Simulation summary

rhombohedral Ir₄NiSi₂ (space group R-3m) (+3% biaxial strain in the (0001) plane) was studied in DFT (PBEsol), where its calculated energy band gap equals 0.0 eV.
Within LDA (VWN), LaYS2 (space group R3m) is found to have an average DOS within approximately ±0.2 eV of the Fermi level of 0.306 states/eV per atom and a Fermi velocity averaged over the Fermi surface of 3.728 10⁵ m/s.
tetragonal CuAlTe₂ (space group I-42d) (-2.4% biaxial strain in the (001) plane) was studied in PBEsol+D3, where its lowest ω_opt(Γ) (< 0 if imaginary) equals 43.01 cm-1.
monoclinic In₃S₂ (space group C2/m) was studied in HISS, where its average volume per atom equals 25 Å³ per atom.
ZrTi2Ag (space group P4/mmm) was studied in EAM (force field) (remark: without LO-TO splitting), where its top zone-centre optical mode equals 245 cm-1.
Measurements on AgAlS2 (chalcopyrite, I-42d) find a band gap of 3.13 eV. trigonal AgAlS₂ (space group P3m1) was studied in HSE06 hybrid DFT, where its calculated minimum direct band gap equals 2.936 eV.
Zr3CN (space group R-3) was studied in DFT (PBEsol), where its average DOS within approximately ±0.2 eV of the Fermi level equals 0.732 states/eV per atom, its isotropic shear modulus μ (Hill approximation) equals 98.54 GPa, its polycrystalline Young's modulus (Hill) equals 253.5 GPa, its C11 equals 324.2 GPa, its C12 equals 150.4 GPa and its C13 equals 120.7 GPa.
Within AM05, rhombohedral LiAlSnPbO₆ (space group R3) is found to have an average volume per atom of 11 Å³ per atom.
Within DFT (PBEsol), rhombohedral ZrHgTe₂ (space group R-3m) (on the lattice of ZrHgSe2) is found to have a calculated energy band gap of 0.0 eV.
Within LAK, cubic Ag₃SbO₄ (space group P-43n) (+2% uniaxial strain along [110], other dimensions held) is found to have an average DOS within approximately ±0.4 eV of the Fermi level of 0.326 states/eV per atom.
rhombohedral Cs₂RbRhF₆ (space group R-3) (+1.5% shear strain between [11-20] and [0001]) was studied in PBEsol+DMFT, where its largest paramagnetic-state d-shell local moment at long times equals 0.000 μB and its maximum equal-time d-shell moment equals 0.795 μB.
Within r2SCAN meta-GGA, Y2CuAgSn (space group Amm2) is found to have an average volume per atom of 22 Å³ per atom.
Within HSE06 hybrid DFT, Sb2Te5 (space group Fdd2) (on the lattice of As2Te5) (remark: doubtful: it relaxed to a cell whose proportions differ from the given one's by over 8%) is found to have a calculated minimum direct band gap of 1.877 eV.
cubic perovskite BaMoO₃ was studied in DFT (PBEsol), where its average volume per atom equals 13 Å³ per atom.
Within r²SCAN+D3(BJ), RaSrMgMoO6 (space group F-43m) (remark: without LO-TO splitting) is found to have a top zone-centre optical mode of 795 cm-1.
trigonal Pd₂PtIn₃ (space group P-3m1) was studied in HSE06 hybrid DFT, where its E_f equals -0.7 eV/atom.
Ag4Se3 (space group I41/amd) was studied in HSE06 hybrid DFT (remark: without LO-TO splitting), where its top zone-centre optical mode equals 242 cm-1.
Within AM05, orthorhombic Sc₂ZnAl₃ (space group Pmm2) is found to have an average DOS within approximately ±0.2 eV of the Fermi level of 0.485 states/eV per atom.
monoclinic La₄Se₃SCl₄ (space group Pm) was studied in r2SCAN meta-GGA, where its total (electronic + ionic) dielectric constant equals 19.
In experiments on CO2 (alpha-CO2 (cubic), Pa-3), the highest zone-centre phonon is 2344 cm⁻¹ (film, 65 K, infrared transmission spectroscopy). Within r²SCAN+D3(BJ), tetragonal CO₂ (space group P4₂/mnm) (at 6 GPa) (remark: without LO-TO splitting) is found to have a top zone-centre optical mode of 2384 cm-1.
Within HSE06 hybrid DFT, orthorhombic ZrTaSi (space group Imma) (remark: without LO-TO splitting) is found to have a top zone-centre optical mode of 422 cm-1.
rhombohedral InAl₄N₂P₃ (space group R3m) (+2% biaxial strain in the (10-10) plane) was studied in HSE06 hybrid DFT, where its calculated minimum direct band gap equals 0.297 eV, its strain energy Es equals 9.213 meV atom⁻¹ and its mean biaxial stress (tension positive) equals 4.258 GPa.
Within r2SCAN meta-GGA, monoclinic BeZn₅S₄Te₂ (space group Cm) is found to have a ρ_calc of 4.641 g cm⁻³, a ⟨dNN⟩ of 2.328 Å, a unit-cell parameter a of 14.51 Å, a b of 3.925 Å, a c of 9.403 Å and a conventional unit cell angle β of 106.0 °.
Within HSE06 hybrid DFT, tetragonal NbCoSi₂ (space group P4/nmm) is found to have a C33 of 306.8 GPa, a C44 of 164.6 GPa, a Poisson's ratio νH in the Hill approximation of 0.210, a longitudinal wave velocity of the polycrystalline aggregate of 7.744 km s⁻¹, a polycrystalline shear wave velocity of 4.693 km s⁻¹ and a Debye temperature derived from elastic moduli of 649.3 K.